First-principles data

In experiments on WP (Pnma), the volume is 14.39 Å³/atom (diffraction). PET-OMat-S (machine-learned potential) gives WP (P-6m2) a cell volume per atom of 14.6 A^3/atom.
PBE gives lithium metathioborate (No. 122) a calculated band-gap energy of 2.52 eV.
PBE gives Pb7S2Se5 (R-3m) an enthalpy of formation of -0.56 eV/atom.
r²SCAN+rVV10 predicts that VW3Se4Te4 (P3m1) has an enthalpy of formation of -0.39 eV/atom.
revTPSS predicts that NbReS2Se2 (No. 160) (biaxially strained by +2% in the (0001) plane) (remark: doubtful: the average over energy may be far from the value at the Fermi level itself, and can even change the other way) has a D(E) averaged from about 0.2 eV below to about 0.2 eV above E_F of 0.644 states/eV per atom.
PBE predicts that ordered Ga0.5Al0.5N (No. 8) (biaxially strained by -1.2% in the (001) plane) has a calculated direct band gap of 2.809 eV.
PBEsol predicts that MnFeNi2 (Pmmm) (+2% biaxial strain in the (001) plane) has a D(E) averaged from about 0.4 eV below to about 0.4 eV above E_F of 0.960 states/eV per atom, a max. atomic spin moment m_s of 2.843 μB, an E(ε) − E(0) of 10.90 meV atom⁻¹ and a direction-averaged in-plane stress σ_ip (positive for tension) of 8.078 GPa.
Experiment gives unstrained In2Ge2O7 (C2/m) a volume of 12.73 Å³/atom (300 K, diffraction). MACE-MPA-0+D3(BJ) (machine-learned potential) predicts that monoclinic indium digermanate (-2.4% axial strain in the [001] direction) has a cell volume per atom of 13.2 A^3/atom.
HSE06+D3(BJ)-ATM predicts that In2WO6 (P42/mnm) (+2% biaxial strain in the (001) plane) has a calculated band-gap energy of 2.94 eV.
HSE06@PBE predicts that a 2D sheet of Sn3Se4S2 (uniaxial strain ε_yy = +1%, y in-plane and ⊥ shortest lattice vector) has an E_vac − E_VBM of 6.79 eV.
PBEsol predicts that AlCoNi (No. 107) has a cell volume per atom of 11.1 A^3/atom.
In the lab, unstrained MgGeO3 (ilmenite, R-3) shows a bulk modulus of 195 GPa. SevenNet-0 (machine-learned potential) predicts that ilmenite-type magnesium metagermanate (No. 148) (at the lattice parameters of MgCoO3) has a bulk modulus of 200 GPa.
PBE gives TiAg3 (No. 221) a cell volume per atom of 18.1 A^3/atom.
PBE+D3(BJ) gives cupric selenide (No. 186) a D(E) averaged from about 0.2 eV below to about 0.2 eV above E_F of 0.725 states/eV per atom, a mean carrier speed at the Fermi energy of 4.874 10⁵ m/s and a ΔE relative to P63/mmc of 19.49 meV atom⁻¹.
RPBE+D3 predicts that GaBNAs (No. 187) has a hole effective mass (harmonic mean over directions) of 0.181 m_e.
PBEsol gives ordered CdS0.5Te0.5 (No. 156) (remark: without LO-TO splitting) an ω_max(Γ) of 258 cm-1.
MACE-MPA-0+D3(BJ) (machine-learned potential) predicts that barium lithium fluoride (No. 221) (shear strain of +1.5% between the [110] and [001] directions) has an E(ε) − E(0) of 0.453 meV atom⁻¹ and a τ_shear of 0.750 GPa.
PET-OMAD-S (machine-learned potential) gives InAlCO (No. 156) (biaxially strained by -1.2% in the (0001) plane) an E(ε) − E(0) of 3.068 meV atom⁻¹ and a direction-averaged in-plane stress σ_ip (positive for tension) of -3.071 GPa.
LDA predicts that GeGa2Te4 (R3m) (remark: doubtful) has a D(E) averaged from about 0.2 eV below to about 0.2 eV above E_F of 0.231 states/eV per atom.
PBE+D3(BJ)+SOC gives Sn2CGe (No. 115) a D(E) averaged from about 0.2 eV below to about 0.2 eV above E_F of 0.167 states/eV per atom and a mean carrier speed at the Fermi energy of 3.631 10⁵ m/s.
HSE06 predicts that GaB3N2P2 (No. 25) (under 4 GPa pressure) has a calculated direct band gap of 1.716 eV.
In the lab, Ir (Fm-3m) shows a volume of 14.15 Å³/atom (diffraction). PBEsol predicts that fcc iridium (No. 225) has a cell volume per atom of 14.1 A^3/atom.
PBEsol predicts that YSc2N3 (I4/mmm) has an enthalpy of formation of -1.96 eV/atom.
PBEsol predicts that a sheet of SnSSe has a hole effective mass (harmonic mean over directions) of 0.381 m_e.